First-principles data

Al6As5Sb (space group Pm) | LDA | E_form: -0.39 eV atom⁻¹
tetragonal CaNi2Sb2O4Se2 (space group I4/mmm, no. 139) | OFR2 | theoretical band-gap energy: 0.00 eV
CaPdPO6 (space group P312), -1.2% biaxial strain in the (0001) plane | r2SCAN+rVV10 | total energy per atom referenced to zero strain: 4.019 meV/atom | mean in-plane stress (negative in compression): -4.462 GPa
Na2YSbO4 (space group P2/m) | PBEsol | lowest optical-branch frequency at the BZ center (negative for an imaginary mode): -153.4 1/cm | relative permittivity εr (electronic contribution, averaged over directions): 4.804 | n_avg (long-wavelength limit, mean over directions): 2.192
monoclinic ZnGa2SnN4 (space group Pm, no. 6) | GW (G₀W₀@PBE) | theoretical band-gap energy: 0.97 eV
monoclinic MgV2P2O10 (space group C2/m, no. 12), uniaxial strain ε = +2% along [010] | HSE12s | magnetic moment: 0.13 μ_B/atom
Rh8Ag (space group I4/mmm) | optPBE-vdW | mean density of states in a window of roughly ±0.2 eV centred on EF: 1.558 states/eV per atom
cubic tungsten (W) (space group Im-3m, no. 229), uniaxial strain ε = -2.25% along [111] | EAM (force field) | total energy per atom referenced to zero strain: 15.22 meV/atom | uniaxial stress (+ tensile, − compressive): -19.80 GPa
rhombohedral Mn2Fe2Ni3 (space group R3m, no. 160), at 5 GPa | PBEsol | mean density of states in a window of roughly ±0.2 eV centred on EF: 1.481 states/eV per atom | spin polarization ratio near the Fermi energy: -7.16 % | maximum local spin moment: 1.754 μ_B
cubic In2Ge (space group Fm-3m, no. 225) | PET-MAD-S 1.6 (machine-learned potential) | E_form: 0.13 eV atom⁻¹
orthorhombic Ta3W13 (space group Amm2, no. 38), [010] axis strained by +2%, remaining dimensions unchanged | r2SCAN | average nearest-neighbor distance: 2.756 Å | minimum first-shell distance around W: 2.731 Å | d_max from W to its first coordination shell: 2.826 Å
orthorhombic ordered In0.4Al0.6As0.6Sb0.4 (space group Imm2, no. 44) | HSE06 | unit-cell parameter a: 4.261 Å | lattice parameter b: 4.262 Å | cell length c: 30.20 Å | density: 4.716 g/cm^3 | average nearest-neighbor distance: 2.575 Å | minimum first-shell distance around In: 2.641 Å
Ir2NiCuAl6 (space group Amm2), at 5 GPa | PBEsol | mean density of states in a window of roughly ±0.2 eV centred on EF: 0.328 states/eV per atom
monoclinic Sn2HfF8 (space group C2/m, no. 12) | r2SCAN+rVV10 | theoretical minimum direct band gap: 4.351 eV
C4H10Cl2N6O4Zn (space group P21/c), at 2 GPa | PBEsol | ε(0): 5.8
Zr2CrAu (space group P4/mmm), on the lattice of Zr2MoAu | r2SCAN | average nearest-neighbor distance: 2.886 Å | mean Cr-site bond distance (CN = 8): 2.847 Å
trigonal Sr5PbSe6 (space group P-31m, no. 162) | PET-MAD-S 1.6 (machine-learned potential) | bulk modulus B: 45 GPa
cubic RuIrCuZn (space group F-43m, no. 216) | PBEsol | density: 13.23 g/cm^3 | average nearest-neighbor distance: 2.582 Å | unit-cell parameter a: 5.963 Å | mean Ru-site bond distance (CN = 8): 2.582 Å
monoclinic C7H5IO2 (space group P21, no. 4) | HSE06+D3(BJ) | cell volume per atom: 11.7 Å³/atom [experiment: volume 11.98 Å³/atom (153 K, diffraction)]
monoclinic ordered Ba0.5Sr2.5Au2Zn2As4 (space group C2/m, no. 12), at 1.5 GPa | r2SCAN | unit-cell parameter a: 32.28 Å | lattice parameter b: 4.393 Å | cell length c: 7.604 Å | density: 7.048 g/cm^3 | average nearest-neighbor distance: 2.719 Å | minimum first-shell distance around Au: 2.511 Å
LuAlH6 (space group R-3m), at 6 GPa | HSE06 | unit-cell parameter a: 6.004 Å | cell length c: 5.805 Å | density: 5.718 g/cm^3 | average nearest-neighbor distance: 1.745 Å | minimum first-shell distance around Lu: 2.180 Å | d_max from Lu to its first coordination shell: 2.232 Å
monoclinic CaNi5Se6 (space group C2/m, no. 12) | PBEsol | theoretical band-gap energy: 0.00 eV
Ba2SnSTe2Se (space group Immm) | r2SCAN | density: 5.311 g/cm^3 | average nearest-neighbor distance: 2.911 Å | unit-cell parameter a: 5.142 Å | lattice parameter b: 5.314 Å | cell length c: 17.38 Å | mean Sn-site bond distance (CN = 6): 2.707 Å
cubic Hf3Pt (space group Pm-3n, no. 223) | r2SCAN+rVV10 | E_form: -0.57 eV atom⁻¹